Computed values

Task: estimate the PBEsol result for A15 V3Ir (space group Pm-3n).
Answer: E<sub>form</sub> -0.50 eV per atom

Task: estimate the PBEsol result for wakefieldite (YVO<sub>4</sub>).
Answer: E<sub>form</sub> -3.10 eV per atom

Q: What does r2SCAN0 give for NaI (space group Fm-3m)?
A: The E<sub>form</sub> is -1.55 eV per atom.
When it is measured, the formation enthalpy is -287.9 kJ/mol (rock salt (B1), 298 K).

Task: estimate the HSE06 result for Cs<sub>2</sub>HgCl<sub>4</sub> (space group Pnma).
Answer: E<sub>form</sub> -1.56 eV per atom

Task: estimate the vdW-DF2 result for Ti<sub>2</sub>Ga (space group P6<sub>3</sub>/mmc).
Answer: E<sub>form</sub> -0.26 eV per atom
Experimentally, it has a formation enthalpy of -117 kJ/mol (give or take 0.015, by high-temperature direct synthesis calorimetry).

Q: What does r2SCAN0 give for Co2Si (space group Pnma)?
A: The E<sub>form</sub> is -0.19 eV per atom.
Experimentally, it has a formation enthalpy of -115 kJ/mol (298 K).

Q: What does PBE0 give for Ag3VO4 (space group C2/c)?
A: The E<sub>form</sub> is -1.18 eV per atom.

Q: What does PBE give for Na<sub>2</sub>Ga<sub>2</sub>GeS<sub>6</sub> (space group Fdd2)?
A: The E<sub>form</sub> is -0.82 eV per atom.

Q: What does r2SCAN+rVV10, corrected for spin-orbit coupling give for scheelite-type KIO<sub>4</sub>?
A: The E<sub>form</sub> is -0.79 eV per atom.
Experimentally, it has a formation enthalpy of -467.2 kJ/mol (298 K).

Task: estimate the rVV10 result for scheelite-type HfGeO<sub>4</sub>.
Answer: E<sub>form</sub> -2.73 eV per atom

Q: What does MACE-MPA-0 (a learned potential that was trained on PBE), at its own relaxed structure and not DFT's give for alpha-InCl (space group P2<sub>1</sub>3)?
A: The E<sub>form</sub> is -0.82 eV per atom.
In the lab, it shows a formation enthalpy of -186 kJ/mol (298 K).

Task: estimate the vdW-DF3-opt2 result for CsCl-type IrAl.
Answer: E<sub>form</sub> -0.93 eV per atom
In experiments on it, the formation enthalpy is -185.5 kJ/mol (powder, direct synthesis calorimetry).

Task: estimate the HSE06 result for trirutile ZnSb<sub>2</sub>O<sub>6</sub>.
Answer: E<sub>form</sub> -1.44 eV per atom

Task: estimate the revPBE+D3 result for bixbyite-type Tm<sub>2</sub>S<sub>3</sub>.
Answer: E<sub>form</sub> -2.18 eV per atom

Q: What does HSEsol give for Na<sub>3</sub>MoO<sub>4</sub>Cl (space group P4/nmm)?
A: The E<sub>form</sub> is -2.06 eV per atom.

Q: What does BLYP give for xenotime YPO<sub>4</sub>?
A: The E<sub>form</sub> is -3.07 eV per atom.

Q: What does revPBE+D3 give for wurtz-stannite AgCd<sub>2</sub>GaS<sub>4</sub>?
A: The E<sub>form</sub> is -0.56 eV per atom.

Task: estimate the B3LYP result for SnF<sub>4</sub> (space group I4/mmm).
Answer: E<sub>form</sub> -2.49 eV per atom
Experimentally, it has a formation enthalpy of -1171 kJ/mol.

Task: estimate the r2SCAN+D3 result for θ-CuAl2 (space group I4/mcm).
Answer: E<sub>form</sub> -0.15 eV per atom
Experiment gives it a formation enthalpy of -40.2 kJ/mol, or -0.139 eV/atom (θ).

Task: estimate the vdW-DF-cx result for corundum-type V<sub>2</sub>O<sub>3</sub> (space group R-3c).
Answer: E<sub>form</sub> -2.42 eV per atom
Experimentally, V2O3 (R-3c) has a formation enthalpy of -1213 kJ/mol (298 K).

Task: estimate the PBE0 result for CaC2-type BaC<sub>2</sub>.
Answer: E<sub>form</sub> 0.00 eV per atom
Experiment gives it a formation enthalpy of -74.9 kJ/mol (298.15 K).

Q: What does LAK give for stannite Cu2ZnGeSe4 (space group I-42m)?
A: The E<sub>form</sub> is -0.47 eV per atom.

Task: estimate the vdW-DF2 result for K2Ca(CO3)2 (space group R-3m).
Answer: E<sub>form</sub> -2.21 eV per atom

Task: estimate the vdW-DF2 result for 1T-NiTe<sub>2</sub>.
Answer: E<sub>form</sub> -0.13 eV per atom
In the lab, it shows a formation enthalpy of -21 kcal/mol, or -0.304 eV/atom (298 K).